Computed values

GGA-PBE run on CuScOSe in Pmm2 finished: lowest optical-branch frequency at the BZ center (negative for an imaginary mode) = 75.18 cm⁻¹
r²SCAN run on ordered Sc0.5In0.5N in P4/mmm, -0.5% uniaxial strain along [110] finished: cell length a = 3.232 angstrom, c lattice constant = 4.631 angstrom, mass density = 6.446 g/cm^3, mean nearest-neighbor separation = 2.278 angstrom, min. Sc–1NN distance = 2.278 angstrom, maximum distance from Sc to its first-shell neighbors = 2.315 angstrom
PET-MAD-S 1.6+D3(BJ) (machine-learned potential) run on ordered W0.75Mo0.25S2 in Imm2, -3% uniaxial strain along [100] finished: volume = 18 Å³ per atom
PET-OMat-S (machine-learned potential) run on Pt3Al3BC in Amm2 finished: E_form = 0.2 eV atom⁻¹
GFN1-xTB (tight binding) run on SbAl5P3As3 in Cm finished: bulk modulus K = 75 GPa
GGA-PBE run on Ca2BaPAs in P4mm, +0.8% biaxial strain in the (100) plane finished: c lattice constant = 7.288 angstrom, mass density = 2.890 g/cm^3, mean nearest-neighbor separation = 2.884 angstrom, min. P–1NN distance = 2.759 angstrom, maximum distance from P to its first-shell neighbors = 3.057 angstrom, ε⊥ (normal to the (100) plane) = -0.457 %
PBE+D3 run on Al2SeS in R3m finished: electron effective mass m* = 0.47 m_e
GGA-PBE run on TiZrPtS6, nanosheet, +0.75% biaxial strain in its plane finished: electron effective mass m* = 1.25 m_e
rev-vdW-DF2 run on FeZnSe2 in P-4m2, +2% uniaxial strain along [001] (remark: doubtful) finished: density of states within about 0.4 eV of the Fermi energy = 0.750 states/eV per atom
r²SCAN+rVV10 run on PbScPBr2 in P-6m2, at 3 GPa finished: volume = 32 Å³ per atom
PW91 run on ordered Sn0.5Ge0.5 in F-43m, +1% uniaxial strain along [111] finished: density of states within about 0.2 eV of the Fermi energy = 0.066 states/eV per atom
PBE+D3(BJ) run on MoW2TaS8 in Pmm2 finished: density of states within about 0.4 eV of the Fermi energy = 0.218 states/eV per atom
GW (G0W0 from PBE) run on Mg2SrN2 in P4mm, -1.5% uniaxial strain along [100], other dimensions held finished: calculated minimum direct band gap = 2.182 eV
revPBE run on Cu3Mg3S5Se in P3m1 finished: density of states within about 0.4 eV of the Fermi energy = 0.541 states/eV per atom
PBE+SOC run on TiTeO4 in Cmmm finished: calculated band-gap energy = 0.8 eV
GGA-PBE run on Sn8CdMgSe10 in P3m1, on the lattice of MgCdZn8Se10 finished: density of states within about 0.4 eV of the Fermi energy = 0.344 states/eV per atom
LDA run on GaP finished: Voigt–Reuss–Hill shear modulus = 55.82 GPa, Young's modulus E in the Hill approximation = 138.7 GPa, elastic stiffness c11 = 141.9 GPa, elastic stiffness c12 = 63.63 GPa, elastic stiffness c44 = 70.82 GPa; vs measured: shear modulus 56.5 GPa, Young's modulus 140 GPa, C11 141.4 GPa (single crystal, 300 K), C12 63 GPa (293 K), C44 70.5 GPa (cubic, single crystal)
LDA run on B4As3Sb in Cm finished: volume = 14 Å³ per atom
GGA-PBEsol run on ReWS2Se2, nanosheet finished: mean nearest-neighbor separation = 2.425 angstrom, thickness d from the bottommost to the topmost atom = 3.434 angstrom, cell length a = 3.150 angstrom, lattice constant b = 5.550 angstrom, average W-site bond length (6 nearest neighbors) = 2.477 angstrom
r²SCAN run on Cd5SeTe4 in Imm2 finished: hole effective mass (harmonic mean over directions) = 0.222 m_e
PET-OMat-S (machine-learned potential) run on TiVHfN3 in P-3m1, P-3m1 order with 33% unlike pairs finished: volume = 10 Å³ per atom
PBE+U run on NiFeMnO4 in Imma finished: cell length a = 6.004 angstrom, lattice constant b = 6.118 angstrom, c lattice constant = 8.212 angstrom
GFN1-xTB (tight binding) run on wurtzite InP in P63mc finished: Voigt–Reuss–Hill shear modulus = 25.06 GPa, Young's modulus E in the Hill approximation = 66.94 GPa, elastic stiffness c11 = 102.3 GPa, elastic stiffness c12 = 53.15 GPa, elastic stiffness c13 = 43.23 GPa, elastic stiffness c33 = 126.8 GPa; vs measured: InP (F-43m): shear modulus 34 GPa, Young's modulus 86 GPa
PBE0 run on ordered HgS0.5Se0.5 in P3m1, -2.25% biaxial strain in the (0001) plane finished: calculated minimum direct band gap = 0.684 eV